compound	space group	case	method	remark	result	experimental value
trigonal PtTiTe$_{3}$S	P3m1	-	r2SCAN+D3(BJ)	-	elastic tensor component C$_{13}$ 23.44 GPa; elastic tensor component C$_{33}$ 27.48 GPa; elastic tensor component C$_{44}$ 15.67 GPa; highest spin magnetic moment among all atomic sites 0.226 μB; Poisson's ratio (Voigt–Reuss–Hill average) 0.285	-
KAuF6	R-3	-	r2SCAN+D3(BJ)-ATM	-	lowest Γ-point phonon frequency excluding acoustic modes (imaginary reported as negative) 93.82 cm-1; average high-frequency dielectric constant 2.557; orientationally averaged refractive index in the long-wavelength limit 1.599; extraordinary minus ordinary refractive index 0.044	-
LiAgGa2Se3Te	P1	on the lattice of LiAgAl2Se3Te	r2SCAN	-	mean nearest-neighbour (NN) spacing 2.488 Å; mean bond length between the Ga site and its 4 nearest neighbours 2.469 Å	-
rhombohedral SrAg$_{4}$Sb$_{2}$	R$\bar{3}$m	-	r2SCAN	-	volume per atom 23.6 Å³/atom	volume 23.19 Å³/atom (295 K, diffraction)
orthorhombic TaMoCN	Pmm2	-	PET-OMat-S (machine-learned potential)	-	bulk modulus B 344 GPa	-
hexagonal LaCuSi	P6$_{3}$/mmc	-	LDA	-	calculated E$_{g}$ 0.00 eV	-
tetragonal NaCuC$_{2}$	P4/mmm	-	PBEsol	-	bulk modulus B 46 GPa	-
rhombohedral Ba$_{2}$Ca$_{3}$Ge	R$\bar{3}$m	-	SCAN+rVV10	-	E$_{f}$ -0.10 eV per atom	-
tetragonal Ag$_{2}$IrNiCu$_{2}$Al$_{2}$	P$\bar{4}$m2	-	PET-OMat-S (machine-learned potential)	-	E$_{f}$ -0.14 eV per atom	-
ZrTe2S6	C2/m	-3% biaxial strain in the (001) plane	HSE06+D3(BJ)	-	calculated smallest direct gap 1.140 eV; E$_{strained}$ − E$_{unstrained}$ 11.84 meV per atom; avg. in-plane stress (+ = tension) -2.930 GPa	-
trigonal MgAu$_{2}$ZnSn	P3m1	at the lattice parameters of MgAu$_{2}$ZnAl	r2SCAN	without LO-TO splitting	highest optical phonon frequency at Γ 305 cm-1	-
triclinic Gd5ScTeO12	#1	-	HSE06	-	calculated E$_{g}$ 4.66 eV	-
rhombohedral MgHgZn$_{2}$S$_{4}$	R3m	(0001) biaxial strain, ε = +1.2%	r2SCAN+D4	-	volume per atom 21.9 Å³/atom	-
cubic BaCaAuAs	F$\bar{4}$3m	-	PBEsol	-	E$_{f}$ -0.91 eV per atom	-
L10 iron platinum	P4/mmm	-	PBEsol+SOC	-	total magnetic moment per atom 1.58 μB per atom	net moment 1.7 μB/atom
tetragonal Ba$_{5}$In	P4/mmm	(100) biaxial strain, ε = +2.4%	HSE12	-	average DOS within approximately ±0.2 eV of the Fermi level 1.038 states/eV per atom; E$_{strained}$ − E$_{unstrained}$ 5.351 meV per atom; avg. in-plane stress (+ = tension) 0.585 GPa	-
tetragonal YPt$_{2}$Li	I4/mmm	-	r2SCAN	-	E$_{f}$ -0.96 eV per atom	-
rhombohedral RhCo$_{4}$	R$\bar{3}$m	-	r2SCAN	-	lowest Γ-point phonon frequency excluding acoustic modes (imaginary reported as negative) 81.55 cm-1	-
orthorhombic Cs$_{2}$KMoBr$_{3}$F$_{3}$	Fmm2	-	BEEF-vdW	-	highest spin magnetic moment among all atomic sites 2.541 μB	-
MgGeAs2	I-42d	at 1.5 GPa	HSE06	-	relative volume variation -2.362 %	-
Be2Cd3STe4	Imm2	at 4 GPa	HSEsol	-	calculated E$_{g}$ 1.84 eV	-
Bi2H2ClI3	P3m1	-	SCAN	-	calculated smallest direct gap 1.185 eV	-
orthorhombic SnSi$_{3}$	Cmcm	(100) biaxial strain, ε = -2.25%	SevenNet-l3i5 (machine-learned potential)	-	E$_{strained}$ − E$_{unstrained}$ 8.450 meV per atom; avg. in-plane stress (+ = tension) -2.520 GPa	-
tetragonal GaAl$_{4}$N$_{2}$Sb$_{3}$	I$\bar{4}$m2	-	TM	-	average DOS within approximately ±0.2 eV of the Fermi level 0.409 states/eV per atom	-
InSnSb	P3m1	-1.5% uniaxial strain along [0001]	OFR2	-	volume per atom 28.3 Å³/atom	-
monoclinic K$_{2}$GeBr$_{4}$	C2/m	-	r2SCAN	without LO-TO splitting	highest optical phonon frequency at Γ 149 cm-1	-
cubic Y2O3	Ia-3	-	LDA	-	calculated smallest direct gap 4.064 eV	band gap 5.6 eV (cubic)
cubic ScAgCd$_{2}$	Fm$\bar{3}$m	+1.6% biaxial strain in (111), no Poisson relaxation	PBEsol	without LO-TO splitting	highest optical phonon frequency at Γ 207 cm-1	-
MgV2Se4	C2/m	-	HSE06	doubtful: a missing or small moment may come from starting with too little spin, or none	volume per atom 18.9 Å³/atom	-
RbK3In4Pb2Sn2	I4mm	-	r2SCAN	-	highest Γ-point phonon frequency of the simulation cell 139.0 cm-1; mixing energy relative to Rb$_{2}$In$_{2}$PbSn and K$_{2}$In$_{2}$PbSn in the P4mm structure 1.544 meV per atom	-
trigonal HgGaSeI	P3m1	-	rVV10	-	calculated E$_{g}$ 0.22 eV	-
2H-chromium disulfide	-	shear strain of +1.8% between the [11$\bar{2}$0] and [0001] directions	PET-MAD-S 1.6+D3(BJ) (machine-learned potential)	-	E$_{strained}$ − E$_{unstrained}$ 0.226 meV per atom; shear stress τ 0.225 GPa	-